Calculated properties

Rb3ClI2 [P-3m1] | AM05 | electron effective mass m*: 0.37 m₀
fergusonite lanthanum niobate, under biaxial strain of +1% in the (010) plane | r2SCANh | theoretical E_g^dir: 5.203 eV; vs expt.: unstrained LaNbO4 (monoclinic fergusonite, C2/c): band gap 4.35 eV (powder, UV-vis diffuse reflectance)
iridium pernitride [P2_1/c], +2.4% biaxial strain in (010), no Poisson relaxation | r2SCAN | theoretical electronic band gap: 0.3 eV
ScFe [Pm-3m] | vdW-DF2 | density of states within about 0.4 eV of the Fermi energy: 1.411 states/eV per atom | spin polarisation near the Fermi level: -63.10 % | largest on-site spin moment: 0.970 μB